Simulation summary

With GGA-PBE, we obtain for beta-silicon nitride (+2.4% axial strain in the [1-100] direction) a direction-averaged hole mass m$_h$ (harmonic mean) of 1.084 m₀, a strain energy per atom of 5.978 meV atom⁻¹ and a uniaxial stress σ (positive in tension) of 7.668 GPa.
With PBE+D3, we obtain for the magnesium zinc oxide MgZnO$_2$ [No. 156] (uniaxial ε_[0001] = +1.6%, ε$_⊥$ = 0) a direction-averaged hole mass m$_h$ (harmonic mean) of 0.960 m₀.
Calculations on Ga$_2$AlAs$_2$Sb [No. 156] (+0.5% axial strain in the [11-20] direction) with DFT-LDA yield a strain energy per atom of 0.160 meV atom⁻¹ and a uniaxial stress σ (positive in tension) of 0.455 GPa.
With GGA-PBEsol, we obtain for the tungsten molybdenum nitride WMo$_3$N$_4$ [No. 186] (pressure: 5 GPa) a volume of 9.7 A^3/atom.
Calculations on α-cadmium sulfate [No. 31] with PW91 yield a computed E$_g$ of 3.07 eV.
With GGA-PBEsol, we obtain for Li$_4$SnSiP$_4$ [No. 38] a volume of 18.0 A^3/atom.
Calculations on Y$_3$Si$_6$N$_{11}$ [No. 100] with r²SCAN yield a lattice parameter along the a axis of 9.898 angstrom, a unit-cell parameter c of 4.849 angstrom, a ρ of 4.120 g/cm³, a mean nearest-neighbour distance of 1.811 angstrom, a shortest Si nearest-neighbour distance of 1.674 angstrom and a distance from silicon to the furthest atom in its first coordination sphere of 1.751 angstrom.
Calculations on InGaSe2 [P63mc] with PBE+D3(BJ) yield a lowest zone-center optical phonon frequency (negative if imaginary) of 18.88 cm-1.
With GGA-PBE, we obtain for cerussite (PbCO3) [Pnma] (-1% biaxial strain in the (001) plane) (remark: doubtful) a direction-averaged hole mass m$_h$ (harmonic mean) of 2.945 m₀.
When InGaO3 (β-Ga2O3 type, C2/m) at ambient pressure is measured, the band gap is 3.3 eV (approximate). Calculations on InGaO$_3$ II (pressure: 3 GPa) with GGA-PBEsol yield a computed minimum direct band gap of 1.872 eV.
With HSE06@PBE, we obtain for the zinc tin oxide ZnSnO$_2$ [No. 99] (in the CdSnO$_2$ lattice) a computed minimum direct band gap of 2.462 eV.
With PET-OMAD-S (machine-learned potential), we obtain for the vanadium tungsten carbide VWC$_2$ [No. 187] ([1-100], [0001] shear strain component = +4.5%) a strain energy per atom of 8.891 meV atom⁻¹ and a shear stress τ of 5.719 GPa.
In experiments on GeO2 (phase not stated), the formation enthalpy is -538 kJ/mol, or -1.86 eV/atom (298 K). Calculations on GeO$_2$ (germanium dioxide) [No. 20] with GGA-PBE yield a formation energy from the elements of -1.54 eV per atom.
Calculations on I-gold(I) bromide ((110)-plane biaxial strain: +2%) with PET-OMat-S+D3(BJ) (machine-learned potential) yield a strain energy per atom of 0.858 meV atom⁻¹ and a mean in-plane normal stress in the tension-positive convention of 0.237 GPa.
Calculations on CuAu-I ordered InGaAs$_2$ with GGA-PBE yield a volume of 26.8 A^3/atom.
Calculations on TaNb$_3$Si$_3$Ge [No. 6] with r²SCAN yield a volume of 16.3 A^3/atom.
With GGA-PBEsol, we obtain for Fe3NiB2 [Fmm2] (-3% uniaxial strain along [001], other dimensions held) a computed E$_g$ of 0.00 eV.
Calculations on LaScN2 [P4/mmm] (on the lattice of LaLuN2) with GGA-PBE (remark: doubtful) yield a near-Fermi-level density of states (DOS, window half-width ≈ 0.2 eV) of 0.087 states/eV per atom.
With r²SCAN, we obtain for SnSi7 [Amm2] (-2% biaxial strain in the (001) plane) (remark: doubtful: the gap is so narrow that the bands may be crossed or inverted) a computed minimum direct band gap of 0.532 eV.
Measurements on unstrained AlCu (C2/m) find a volume of 14.03 Å³/atom (diffraction). Calculations on intermetallic AlCu [No. 59] ((010)-plane biaxial strain: +1.2%) with PET-MAD-S 1.6 (machine-learned potential) yield a volume of 13.4 A^3/atom.
With PBE+U, we obtain for CaVBO4 [Ccc2] a lattice parameter along the a axis of 8.521 angstrom, a b-axis lattice constant of 15.70 angstrom and a unit-cell parameter c of 5.999 angstrom.
With TPSS, we obtain for intermetallic PdNiZn$_2$ [No. 123] a near-Fermi-level density of states (DOS, window half-width ≈ 0.2 eV) of 0.422 states/eV per atom and a mean Fermi speed of 5.855 10⁵ m/s.
With GGA-PBE, we obtain for SnGePb$_6$ [No. 111] a near-Fermi-level density of states (DOS, window half-width ≈ 0.2 eV) of 0.281 states/eV per atom.
With GGA-PBEsol, we obtain for the indium scandium nitride InScN$_2$ [No. 122] a computed minimum direct band gap of 2.202 eV.
With GGA-PBE, we obtain for Ge3Sn3N8 [P-6] (+2.4% biaxial strain in the (0001) plane, other dimensions held) a mean nearest-neighbour distance of 1.934 angstrom, a shortest Ge nearest-neighbour distance of 1.874 angstrom and a distance from germanium to the furthest atom in its first coordination sphere of 1.923 angstrom.
Calculations on Ga2NCl [Pmn21] with DFT-LDA yield a direction-averaged hole mass m$_h$ (harmonic mean) of 0.544 m₀.
As measured, unstrained SrTiO3 (Pm-3m) has a volume of 11.91 Å³/atom (diffraction). With GGA-PBEsol, we obtain for SrTiO$_3$ (strontium titanate) [No. 38] (+1.5% axial strain in the [001] direction) a volume of 12.0 A^3/atom.
Calculations on Sn$_2$Si$_3$C$_4$Ge [No. 156] with rev-vdW-DF2 yield a near-Fermi-level density of states (DOS, window half-width ≈ 0.2 eV) of 0.160 states/eV per atom.
With MACE-MPA-0+D3(BJ) (machine-learned potential), we obtain for Cd2ZnSe3 [I-4m2] (-1% biaxial strain in the (001) plane) a strain energy per atom of 0.625 meV atom⁻¹ and a mean in-plane normal stress in the tension-positive convention of -0.380 GPa.
Calculations on Nb$_2$SSe$_2$Te [No. 156] (P3m1 chemical order, 8% hetero-pairs) with rev-vdW-DF2 yield a volume of 22.5 A^3/atom.
Calculations on Ca$_2$LaSiP [No. 99] with LAK yield a computed minimum direct band gap of 0.525 eV.
With GGA-PBE, we obtain for the strontium calcium hydride SrCaH$_4$ [No. 31] an effective mass of electrons of 0.89 m₀.